Simulation summary

We ran DFT-PBEsol on a two-dimensional crystal of germanous oxide and found that its E_vac − E_CBM is 3.5 eV.
We ran DFT-PBE on monoclinic GaAuTe2 [C2/m] and found that its enthalpy of formation is -0.1 eV atom⁻¹.
We ran DFT-PBE on tetragonal W2ScNaO8 [I-4] and found that its enthalpy of formation is -2.4 eV atom⁻¹.
We ran WC on rhombohedral HgCdAsBr [R3m] and found that its calculated band gap is 0.0 eV.
We ran DFT-PBEsol on cubic BaTiO3 [Pm-3m] and found that its cell volume per atom is 13 Å3/atom. When it is measured, the volume is 12.87 Å³/atom (diffraction).
When tetragonal Cu2SrS2 [I4/mmm] is calculated with DFT-PBEsol, the enthalpy of formation is -1.0 eV atom⁻¹.
We ran optB88-vdW on orthorhombic ditantalum pentoxide [Pmm2] (under +0.75% shear between [001] and [100]) and found that its directionally averaged hole effective mass (harmonic mean) is 1.806 m₀, its E(ε) − E(0) is 0.150 meV per atom and its shear stress τ is 0.508 GPa.
We ran HSE06@PBE on cubic cadmium difluoride (at 4 GPa) and found that its calculated band gap is 5.2 eV. In experiments on CdF2 (cubic fluorite, Fm-3m) at ambient pressure, the band gap is 8.0 eV.